ZrWSi₂ (space group No. 187) was studied in PBEsol, where its ΔEf equals -0.3 eV atom⁻¹. Within WC, Mg₃HgSe₄ (space group No. 215) is found to have a calculated bandgap energy of 1.3 eV. Within PBEsol, BeZn₂S₃ (space group No. 156) (+2% biaxial strain in the (10-10) plane) is found to have a CBM effective mass of 0.21 mₑ. Na3As-type Li₃P (+2% biaxial strain in the (0001) plane, other dimensions held) was studied in GW (G0W0@PBE), where its calculated bandgap energy equals 1.5 eV. Within r2SCAN, antifluorite Li2Se (space group Fm-3m) (-0.8% uniaxial strain along [001]) is found to have a calculated minimum vertical band gap of 4.091 eV. Within PBE, L12 ScGa₃ (space group No. 221) (-2.25% biaxial strain in the (111) plane, other dimensions held) is found to have an average DOS within approximately ±0.2 eV of the Fermi level of 0.431 states/eV per atom, an energy relative to the unstrained structure of 10.89 meV/atom and a mean in-plane stress (negative in compression) of -4.435 GPa. Within PBEsol, YGaN2 (space group P3m1) (-1.5% biaxial strain in the (11-20) plane) is found to have a length of lattice vector a of 3.495 Å, a c-axis length of 5.368 Å, a calculated density of 5.372 g cm⁻³, an avg. NN distance rNN of 2.005 Å, a shortest N–neighbor distance in the first coordination shell of 1.908 Å and a longest N bond length in the first coordination shell of 2.299 Å. brucite MgH2O2 (space group P-3m1) (+3% biaxial strain in the (0001) plane) was studied in PBE+D3(BJ), where its modulus of rigidity (Hill average) equals 40.08 GPa, its polycrystalline Young's modulus (Hill) equals 93.57 GPa, its single-crystal elastic constant C11 equals 139.5 GPa, its single-crystal elastic constant C12 equals 31.74 GPa and its single-crystal elastic constant C13 equals 10.40 GPa. Measurements on unstrained MgH2O2 (P-3m1) find a shear modulus of 33.4 GPa (Brillouin elastic constants). Measurements on unstrained MgH2O2 (brucite (CdI2-type, trigonal), P-3m1) find a C12 of 44.4 GPa (single crystal, 300 K, Brillouin spectroscopy). Measurements on unstrained MgH2O2 (brucite, trigonal, P-3m1) find a C11 of 156.7 GPa (single crystal, 300 K, Brillouin scattering) and a C13 of 12 GPa (single crystal, 300 K, Brillouin scattering). Within r2SCAN, CsCl-type PdMg (space group Pm-3m) is found to have a V/N of 16 Å³ per atom. In the lab, it shows a volume of 15.78 Å³/atom (diffraction). Within PBE, antifluorite K₂Te is found to have a V/N of 46 Å³ per atom. Experimentally, K2Te (Fm-3m) has a volume of 45.15 Å³/atom (diffraction). ZrPt3 (space group P63/mmc) was studied in PBEsol (remark: doubtful), where its bulk resistivity at room temperature equals 21 μΩ cm. hcp Ag (space group P63/mmc) (+2% uniaxial strain along [1-100]) was studied in PBEsol, where its average DOS within approximately ±0.2 eV of the Fermi level equals 0.289 states/eV per atom, its average vF equals 12.87 10⁵ m/s, its isotropically averaged Drude plasma energy equals 9.009 eV, its ⟨ρλ⟩ (orientational average) equals 8.332 10⁻¹⁶ Ω m² and its uniaxial stress σ (positive in tension) equals 1.966 GPa. As measured, unstrained Ag (Fm-3m) has a plasma energy of 9.02 eV (Drude fit to optical data). Within AM05, ScTlSe₂ (space group No. 166) is found to have a V/N of 26 Å³ per atom. Within PBEsol, TiAgPt2 (space group P-6m2) (on the lattice of TiAgAl2) is found to have a net magnetization of 0.1 Bohr magnetons per atom. L10 PdAu was studied in rVV10 (remark: doubtful), where its average DOS within approximately ±0.2 eV of the Fermi level equals 0.695 states/eV per atom. ilmenite-type CdTiO₃ was studied in PBE+U, where its calculated bandgap energy equals 3.3 eV. Measurements on CdTiO3 (R-3) find a band gap of 4.03 eV (film, 174.85 nm, UV-Vis transmission).